1. SnPbGe2Se3S in Cm: optB86b-vdW computed bandgap 0.77 eV
2. Cs2SnI6 in Fm-3m, (111) surface, 13.9 Å film: PBE+D3 (remark: doubtful: it includes the strain energy of another functional's geometry) surface energy 0.15 J m⁻²
3. IrCuAl2 in Cmme, neutral copper on the iridium site, 32-atom host supercell: GGA-PBE density of electronic states g(E) within roughly 0.4 eV on either side of the Fermi level 0.199 states/eV per atom
4. ordered Zn0.5Cd0.5Te in Pm: LAK (remark: doubtful: it includes the strain energy of another functional's geometry) alloy formation enthalpy from the R3m parent compounds ZnTe and CdTe 13.92 meV per atom
5. Hf2ZrS2Se4 in Cm, 2D slab, 1-layer: r2SCAN+D3(BJ) computed smallest direct gap 1.762 eV
6. Mg2Zn2Te3Se in R3m: GGA-PBEsol θD from elastic constants 205.4 K
7. La2RuMnSi2 in P-4m2: GGA-PBE mean atomic volume 21.2 Å^3/atom
8. ZrSnS2Se2 in Cm: r2SCAN+rVV10 density of electronic states g(E) within roughly 0.2 eV on either side of the Fermi level 0.118 states/eV per atom
9. HfWTe8 in P422: MACE-MPA-0 (machine-learned potential) lowest optical-branch frequency at the BZ center (negative for an imaginary mode) 37.79 cm^-1
10. (110)-oriented tetragonal lithium metaborate surface, 4.5 Å thick: PBEsol+D3 electron affinity (EA) 0.64 eV
11. (10-10)-oriented wurtzite aluminum nitride surface, 10.8 Å thick: MEAM (force field) surface energy 1.61 J m⁻²
12. Ga6P2NAs3 in P31m: HSE computed bandgap 0.44 eV
13. CsKBr2 in P-3m1, (11-20) surface, 7.1 Å film: HSE06@PBE E_vac − E_VBM 6.28 eV
14. (001)-oriented iron(II) fluoride surface in P42/mnm, 7.1 Å thick: GGA-PBE (remark: not the ground state) electron affinity (EA) 4.17 eV
15. ordered Sc0.25Al0.75N in P3m1, cadmium-on-aluminum substitution (site 1 of 3), site fraction 1/12: LDA (remark: doubtful) total spin moment ms of the cell 1 μB
16. ZrWTe8 in P422: MACE-MPA-0 (machine-learned potential) enthalpy of formation -0.34 eV per atom
17. (100)-oriented ordered AlP0.2As0.8 surface in Imm2, 4.0 Å thick: GGA-PBE computed bandgap 2.03 eV
18. ordered InTe0.5Se0.5 in R3m: PBE+D4 arithmetic mean of the Voigt and Reuss shear moduli 14.72 GPa, Hill-averaged Young's modulus 37.20 GPa, elastic stiffness c11 57.03 GPa, elastic stiffness c12 17.64 GPa, elastic stiffness c13 14.38 GPa, elastic stiffness c33 36.10 GPa
19. Fe2CoNi in P4/mmm: EAM (force field) lowest optical-branch frequency at the BZ center (negative for an imaginary mode) 192.1 cm^-1
20. InAlO3 in C2/m, (001) surface, 11.7 Å film: PBE+D3(BJ) E_vac − E_VBM 6.55 eV
21. nickel monoaluminide, thin film exposing the (110) face, slab thickness of about 10 Å: GGA-PBEsol computed bandgap 0.00 eV
22. (010)-oriented Li3AuS2 surface in Ibam, 16.9 Å thick: HSE06@PBE electron affinity (EA) 1.82 eV
23. 2H-tungsten diselenide, indium-on-tungsten substitution, site fraction 1/8: r2SCAN+rVV10 (remark: doubtful) total spin moment ms of the cell 0.911 μB
24. TiAu4 in C2/m, molybdenum-on-titanium substitution, site fraction 1/6: GGA-PBE substitution energy E_sub 2.80 eV
25. (0001)-oriented GaAlO3 surface in R-3, 17.9 Å thick: PBE+D3 computed bandgap 3.50 eV [experiment: GaAlO3 (alloy, R-3c): band gap = 6.45 eV (film, XPS energy-loss onset)]
26. MoSeTe in P3m1, 2D slab, 1-layer: HSE06@PBE computed smallest direct gap 1.898 eV
27. ordered Si2.5Ge0.5N4 in Pm, carbon-on-nitrogen substitution (site 5 of 8), site fraction 1/16: r²SCAN total spin moment ms of the cell 0.999 μB, maximum site-projected spin moment 0.386 μB
28. CoNi4Al5 in P4/m, (110) surface, 13.7 Å film: GGA-PBE surface energy 2.07 J m⁻²
29. Pt3In5Al in P3m1, neutral indium vacancy defect (site 2 of 5), 36-atom host supercell: GGA-PBEsol maximum host-atom displacement 0.181 angstrom
30. (100)-oriented Ti2CSi surface in Pmn21, 7.5 Å thick: GGA-PBE density of electronic states g(E) within roughly 0.2 eV on either side of the Fermi level 0.485 states/eV per atom
31. TiTaC2 in R-3m, boron-on-carbon substitution, site fraction 1/14: GGA-PBEsol lattice constant a 3.105 angstrom, lattice parameter c 15.15 angstrom, mean dopant–neighbour distance over the 6 closest atoms 2.221 angstrom, atomic volume change ΔΩ/Ω0 0.655 %
32. (001)-oriented epsilon-iron monosilicide surface, 8.8 Å thick: r²SCAN magnetic moment 0.76 μB per atom